Computed values

* indium monosulfide (InS) (P-6m2): DFT-LDA (remark: without LO-TO splitting) ω_max(Γ) 299 cm⁻¹ [expt.: InS (Pnnm): highest zone-centre phonon = 317.6 cm⁻¹ (single crystal, 300 K, Raman scattering)]
* Ag1 Al1 Cu1 Pt1 (Pmmm): EAM (force field) (remark: doubtful: it relaxed to a cell whose proportions differ from the given one's by over 8%; without LO-TO splitting) ω_max(Γ) 296 cm⁻¹
* L10 NiFe (P4/mmm), +0.8% axial strain in the [001] direction: EAM (force field) (remark: without LO-TO splitting) ω_max(Γ) 294 cm⁻¹
* Rh2O3(III)-type indium oxide, shear strain of +1.5% between the [100] and [001] directions: GGA-PBEsol (remark: without LO-TO splitting) ω_max(Γ) 595 cm⁻¹ [expt.: unstrained In2O3 (cubic bixbyite, Ia-3): highest zone-centre phonon = 628 cm⁻¹ (powder, 300 K, Raman scattering)]
* CsCl-type CaTl (Pm-3m), +1.12% shear strain between [001] and [110]: GGA-PBE (remark: without LO-TO splitting) ω_max(Γ) 127 cm⁻¹
* trigonal potassium hexafluorogermanate, lattice fixed to that of K2IrF6: r2SCAN meta-GGA (remark: without LO-TO splitting) ω_max(Γ) 602 cm⁻¹ [expt.: unstrained K2GeF6 (P-3m1): highest zone-centre phonon = 630 cm⁻¹ (powder, Raman)]
* gallium nitride (GaN), (11-20)-plane biaxial strain: +3%, cell clamped out of plane: PET-MAD-S 1.6 (machine-learned potential) (remark: without LO-TO splitting) ω_max(Γ) 621 cm⁻¹ [expt.: unstrained GaN (P63mc): highest zone-centre phonon = 692 cm⁻¹ (300 K, inelastic x-ray scattering)]
* Mg1 O4 Zn3 (I-42m): GGA-PBE (remark: without LO-TO splitting) ω_max(Γ) 520 cm⁻¹
* Ag1 Li2 Sn1 (F-43m): GGA-PBEsol (remark: without LO-TO splitting) ω_max(Γ) 342 cm⁻¹
* Ti2Ag (I4/mmm), at 1.5 GPa: GGA-PBEsol (remark: without LO-TO splitting) ω_max(Γ) 301 cm⁻¹
* MnFe3 (Cmmm): GGA-PBEsol (remark: doubtful; without LO-TO splitting) ω_max(Γ) 278 cm⁻¹
* Ga2 Se1 Te1 (P-6m2), +2.4% biaxial strain parallel to (0001): PBE+D3(BJ) (remark: without LO-TO splitting) ω_max(Γ) 284 cm⁻¹